## corundum-type vanadium trioxide
DFT (PBEsol) results
D(E) averaged from about 0.2 eV below to about 0.2 eV above EF: 0.304 states/eV per atom
spin polarisation near the Fermi level: 22.95 %
maximum site-projected spin moment: 1.018 Bohr magnetons
experimental value: ordered moment = 1.2 μB (for V)

## A15 AuTa3 [Pm-3n]
OFR2 results
D(E) averaged from about 0.2 eV below to about 0.2 eV above EF: 1.409 states/eV per atom

## InRu4Zr5 [P4/mmm]
DFT (r2SCAN) results
remark: doubtful
D(E) averaged from about 0.2 eV below to about 0.2 eV above EF: 0.324 states/eV per atom

## Ca3Ga4Si2 [C2/m]
DFT (PBEsol) results
D(E) averaged from about 0.2 eV below to about 0.2 eV above EF: 0.304 states/eV per atom

## iron monoaluminide (FeAl) [Pnma]
AM05 results
D(E) averaged from about 0.2 eV below to about 0.2 eV above EF: 0.763 states/eV per atom
spin polarisation near the Fermi level: -41.77 %
maximum site-projected spin moment: 1.868 Bohr magnetons
experimental value: FeAl (Pm-3m): ordered moment = 0 μB (for Fe)

## HfCu4Zn [F-43m]
DFT-LDA results
D(E) averaged from about 0.2 eV below to about 0.2 eV above EF: 0.197 states/eV per atom

## AlBaFTe2 [P4/mmm]
DFT-LDA results
D(E) averaged from about 0.2 eV below to about 0.2 eV above EF: 0.211 states/eV per atom

## LiO6Ti3 [Cm]
DFT (PBEsol) results
D(E) averaged from about 0.2 eV below to about 0.2 eV above EF: 0.527 states/eV per atom
spin polarisation near the Fermi level: 55.69 %
maximum site-projected spin moment: 0.377 Bohr magnetons

## Nb3Ru [Pm-3n], under uniaxial strain of +1% in the [111] direction, other dimensions fixed
DFT (PBEsol) results
D(E) averaged from about 0.2 eV below to about 0.2 eV above EF: 0.728 states/eV per atom
strain energy: 1.557 meV atom⁻¹
tension-positive uniaxial stress: 2.943 GPa

## Sr2ScCuO6 [Fm-3m]
vdW-DF results
D(E) averaged from about 0.2 eV below to about 0.2 eV above EF: 0.559 states/eV per atom

## GeNNd3 [Pm-3m]
DFT-LDA results
D(E) averaged from about 0.2 eV below to about 0.2 eV above EF: 5.577 states/eV per atom
spin polarisation near the Fermi level: 94.28 %
maximum site-projected spin moment: 3.286 Bohr magnetons

## Mo6W [I4/mmm]
DFT-LDA results
remark: doubtful
D(E) averaged from about 0.2 eV below to about 0.2 eV above EF: 0.586 states/eV per atom

## MgCdCo2O4 [Cmmm]
vdW-DF-cx results
D(E) averaged from about 0.2 eV below to about 0.2 eV above EF: 1.135 states/eV per atom
spin polarisation near the Fermi level: -76.65 %
maximum site-projected spin moment: 2.488 Bohr magnetons

## Mg4NiSc5 [P4/mmm], uniaxially strained by +1% along [001]
DFT-LDA results
D(E) averaged from about 0.2 eV below to about 0.2 eV above EF: 1.031 states/eV per atom
strain energy: 0.215 meV atom⁻¹
tension-positive uniaxial stress: 0.335 GPa

## Cu3O5Sr2 [Cmmm]
DFT (r2SCAN) results
D(E) averaged from about 0.2 eV below to about 0.2 eV above EF: 0.311 states/eV per atom

## ScHfCoNi [F-43m], +3.38% shear strain between [001] and [110]
optB86b-vdW results
D(E) averaged from about 0.2 eV below to about 0.2 eV above EF: 0.857 states/eV per atom
average band velocity magnitude at EF: 4.081 10⁵ m/s

## Au2Ga2LuMg2 [R-3m]
EV93 results
D(E) averaged from about 0.2 eV below to about 0.2 eV above EF: 0.432 states/eV per atom

## V2Ni7 [C2/m]
BLYP results
D(E) averaged from about 0.2 eV below to about 0.2 eV above EF: 0.993 states/eV per atom

## AgInSn [C2/m], uniaxially strained by +1% along [001]
DFT-LDA results
D(E) averaged from about 0.2 eV below to about 0.2 eV above EF: 0.461 states/eV per atom

## AgInSeTe [R3m], under biaxial strain of +2.4% in the (0001) plane, other dimensions fixed
DFT (r2SCAN) results
D(E) averaged from about 0.2 eV below to about 0.2 eV above EF: 0.259 states/eV per atom
strain energy: 11.42 meV atom⁻¹
average in-plane stress (tensile positive): 2.360 GPa

## L12 Rh3Ti
DFT-LDA results
remark: doubtful: the k-mesh, or the interpolation on it, may be too coarse
D(E) averaged from about 0.2 eV below to about 0.2 eV above EF: 0.957 states/eV per atom

## Ca2MgHgAs4 [I-4m2]
DFT (PBEsol) results
D(E) averaged from about 0.2 eV below to about 0.2 eV above EF: 0.183 states/eV per atom

## AlBa2P2 [Cmc2_1]
hybrid DFT (HSE06) results
remark: doubtful
D(E) averaged from about 0.2 eV below to about 0.2 eV above EF: 0.248 states/eV per atom

## PdHg2Zn2 [R-3m]
r2SCAN+SOC results
D(E) averaged from about 0.2 eV below to about 0.2 eV above EF: 0.262 states/eV per atom